First-principles data

At the DFT (PBEsol) level, rock-salt AlP (space group Fm-3m, No. 225) shows a density of 3.015 g/cm³, a mean distance to the nearest neighbour of 2.518 Å, a lattice constant a of 5.036 Å and a shortest distance from Al to another atom of 2.518 Å. Measurements on AlP (cubic, F-43m) find a density of 2.4 g/cm³ (300 K).
At the MACE-MPA-0+D3(BJ) (machine-learned potential) level, LaBiAl2O6 (lanthanum bismuth aluminum oxide) (space group P-3m1, No. 164) shows a formation energy of -2.73 eV per atom.
According to revTPSS, Cd3ZnS3Se (space group R3m, No. 160) (biaxial ε∥ = +2.4%, (10-10) plane) has a calculated band gap of 1.09 eV.
At the DFT (PBEsol) level, an atomically thin sheet of Bi2In2SeTe5 (remark: doubtful) shows an electron affinity of 4.62 eV.
At the DFT (PBE) level, Al4NPAs2 (space group I-4, No. 82) shows a calculated smallest direct gap of 0.960 eV.
At the r²SCAN+rVV10 level, AlBN2 (space group Cm, No. 8) shows a mean electron effective mass of 0.76 electron masses.
At the DFT (PBE) level, ZrSi2O6 (space group C222, No. 21) (+4.5% biaxial strain in (001), no Poisson relaxation) shows a mean in-plane stress, positive in tension of 8.786 GPa.
According to r²SCANh, VMnP2S6 (space group C2) has a calculated band gap of 2.33 eV.
At the PET-OMat-S (machine-learned potential) level, BePtS3 (space group Cmcm) (at 4 GPa) shows a volume of 17.6 Å³ per atom.
At the MACE-MPA-0 (machine-learned potential) level, YAlO3 (yttrium aluminum oxide) (space group Imma, No. 74) (biaxial ε∥ = -1%, (001) plane) shows a volume of 10.3 Å³ per atom. As measured, unstrained YAlO3 (P63/mmc) has a volume of 12.34 Å³/atom (diffraction).
According to SevenNet-l3i5 (machine-learned potential), Nb2S5 (niobium sulfide) (space group I4/mmm, No. 139) has a lowest optical phonon at the zone centre (negative if imaginary) of -93.35 cm⁻¹.
According to HSE06@PBE, Ag6BiSbSe6 (space group R3, No. 146) has a calculated smallest direct gap of 1.939 eV.